Simulation summary

InScO3 (R-3, rhombohedral), (0001) face, 4.8 Å thick layer
functional: DFT (LDA)
valence band maximum below the vacuum level: 5.70 eV

BiSbSeTe2 (R3m, rhombohedral), two-dimensional crystal, 1 monolayer
functional: PBE+D3
remark: doubtful
valence band maximum below the vacuum level: 5.02 eV

beta-TaNO (P21/c), (001) surface, 5.1 Å film
functional: DFT-PBEsol
valence band maximum below the vacuum level: 6.93 eV

zinc silicon nitride (ZnSiN2) (R3m, rhombohedral), (11-20) face, 9.3 Å thick layer
functional: DFT-r2SCAN
valence band maximum below the vacuum level: 5.57 eV

GaInNAs (R3m, rhombohedral), (11-20) face, 7.6 Å thick layer
functional: DFT-r2SCAN
valence band maximum below the vacuum level: 5.26 eV

O3-type sodium chromium disulfide, (11-20) face, 8.8 Å thick layer
functional: DFT-PBEsol
valence band maximum below the vacuum level: 4.03 eV

magnesium metasilicate (MgSiO3) (C2/m, monoclinic), (100) face, 18.8 Å thick layer
functional: DFT-PBE
valence band maximum below the vacuum level: 7.69 eV

pyrite-type tin dioxide, (001) face, 7.8 Å thick layer
functional: DFT-PBEsol
valence band maximum below the vacuum level: 7.29 eV
experimental value: SnO2 (rutile, P42/mnm): ionisation energy = 8.5 eV

KCsTe3 (Cmc2_1, orthorhombic), (110) face, 6.9 Å thick layer
functional: HSE06@PBE
valence band maximum below the vacuum level: 4.77 eV

SiGe (P-3m1), (11-20) surface, 11.9 Å film, hydrogen-capped
functional: DFT (LDA)
valence band maximum below the vacuum level: 4.59 eV

Ga2PAs (P3m1), (11-20) surface, 3.9 Å film
functional: revPBE
valence band maximum below the vacuum level: 5.58 eV

Ga2In2P3As (R3m, rhombohedral), (11-20) face, 8.2 Å thick layer
functional: PBE+D3
valence band maximum below the vacuum level: 5.24 eV

Pb2SSe (R-3m, rhombohedral), (11-20) face, 8.6 Å thick layer
functional: RPBE
valence band maximum below the vacuum level: 4.65 eV

thortveitite-type cadmium pyrovanadate, (110) face, 5.5 Å thick layer
functional: DFT-PBE
valence band maximum below the vacuum level: 7.25 eV

sodium tantalate (NaTaO3) (R3c, rhombohedral), (11-20) face, 5.5 Å thick layer
functional: DFT-PBEsol
valence band maximum below the vacuum level: 5.76 eV

GaAlInP3 (P3m1), (11-20) surface, 4.0 Å film
functional: DFT-HSE06
valence band maximum below the vacuum level: 6.11 eV